{"formula": "orthorhombic ordered Hf0.75Zr0.25O2", "sg": "Amm2", "case": "neutral O-site vacancy (site 3 of 6), 24-atom simulation cell", "xc": "DFT (PBEsol)", "computed largest energy gap near the Fermi level [eV]": 2.598, "computed energy of the lowest unoccupied state relative to the highest occupied state [eV]": 1.233}
{"formula": "rhombohedral ordered In0.5GaAl0.5O3", "sg": "R3", "case": "Cd replacing In, 1 out of 4", "xc": "DFT (PBE)", "computed largest energy gap near the Fermi level [eV]": 2.499, "computed energy of the lowest unoccupied state relative to the highest occupied state [eV]": 0.000}
{"formula": "cubic VCoSi", "sg": "F-43m", "case": "neutral Co antisite on the vanadium site, 24-atom simulation cell", "xc": "DFT (PBE)", "computed largest energy gap near the Fermi level [eV]": 0.232, "computed energy of the lowest unoccupied state relative to the highest occupied state [eV]": 0.032}
{"formula": "trigonal Cs4IrPtF12", "sg": "P-3m1", "case": "neutral Cs-site vacancy (site 2 of 2), 36-atom simulation cell", "xc": "r²SCANh", "computed largest energy gap near the Fermi level [eV]": 1.579, "computed energy of the lowest unoccupied state relative to the highest occupied state [eV]": 0.000, "net magnetic moment of the simulation cell (spin only) [Bohr magnetons]": 3, "largest single-site spin moment (m_max) [Bohr magnetons]": 0.785}
{"formula": "trigonal Se", "sg": "P3221", "case": "Te at a substitutional site, 5.56% Te doping", "experiment": "undoped Se (hexagonal, P3121): band gap = 1.74 eV (300 K)", "xc": "HSEsol", "computed largest energy gap near the Fermi level [eV]": 0.828, "computed energy of the lowest unoccupied state relative to the highest occupied state [eV]": 0.828}
{"formula": "GaAlN2", "sg": "P3m1", "case": "C substituting for N (site 6 of 6), 1 in 24", "xc": "DFT (PBEsol)", "computed largest energy gap near the Fermi level [eV]": 1.917, "computed energy of the lowest unoccupied state relative to the highest occupied state [eV]": 0.000}
{"formula": "W2MoS5Te", "sg": "Cm", "case": "neutral S interstitial, 27-atom cell", "xc": "GFN1-xTB (tight binding)", "remark": "doubtful: it relaxed to a cell whose proportions differ from the given one's by over 8%", "computed largest energy gap near the Fermi level [eV]": 0.530, "computed energy of the lowest unoccupied state relative to the highest occupied state [eV]": 0.530}
{"formula": "alpha-GeS", "case": "Se replacing S, 1 out of 16", "experiment": "undoped GeS (orthorhombic layered, Pnma): band gap = 1.69 eV (80 K, optical absorption)", "xc": "optB88-vdW", "computed largest energy gap near the Fermi level [eV]": 1.173, "computed energy of the lowest unoccupied state relative to the highest occupied state [eV]": 1.173}
{"formula": "Ge2SiN4", "sg": "Pm", "xc": "DFT-LDA", "computed largest energy gap near the Fermi level [eV]": 3.119, "computed energy of the lowest unoccupied state relative to the highest occupied state [eV]": 3.119}
{"formula": "ordered In0.75Ga0.25Se0.75S0.25", "case": "Pb replacing In (next to 1 In, 1 S and 2 Se) in a sheet, 16.7% Pb doping", "xc": "DFT (PBEsol)", "computed largest energy gap near the Fermi level [eV]": 0.674, "computed energy of the lowest unoccupied state relative to the highest occupied state [eV]": 0.000}
{"formula": "cubic Li3NbS4", "sg": "P-43m", "case": "Ag replacing Li, 1 out of 12", "xc": "HSE06 hybrid DFT", "computed largest energy gap near the Fermi level [eV]": 3.512, "computed energy of the lowest unoccupied state relative to the highest occupied state [eV]": 3.512}
{"formula": "tetragonal NbN", "sg": "I41md", "experiment": "NbN (phase not stated): band gap = 0 eV (a metal, no gap)", "xc": "r²SCAN+rVV10", "computed largest energy gap near the Fermi level [eV]": 0.443, "computed energy of the lowest unoccupied state relative to the highest occupied state [eV]": 0.443}
{"formula": "alpha-Si3N4", "sg": "P31c", "experiment": "optical gap = 5.6 eV (powder, diffuse reflectance edge)", "xc": "r²SCAN+rVV10", "computed largest energy gap near the Fermi level [eV]": 5.230, "computed energy of the lowest unoccupied state relative to the highest occupied state [eV]": 5.230}
{"formula": "rhombohedral ordered Mg0.6Zn0.4O", "sg": "R-3m", "case": "neutral Mg-site vacancy (site 2 of 2), 40-atom simulation cell", "xc": "DFT (PBE)", "computed largest energy gap near the Fermi level [eV]": 2.881, "computed energy of the lowest unoccupied state relative to the highest occupied state [eV]": 0.000}
{"formula": "hexagonal MoSeTe", "sg": "P-6m2", "case": "neutral Te antisite on the Mo site (next to 6 Se), 24-atom simulation cell", "xc": "DFT-LDA", "computed largest energy gap near the Fermi level [eV]": 0.288, "computed energy of the lowest unoccupied state relative to the highest occupied state [eV]": 0.042}
{"formula": "Ga3AlP2As2", "sg": "R3m", "xc": "HSE06@PBE", "computed largest energy gap near the Fermi level [eV]": 1.737, "computed energy of the lowest unoccupied state relative to the highest occupied state [eV]": 1.737}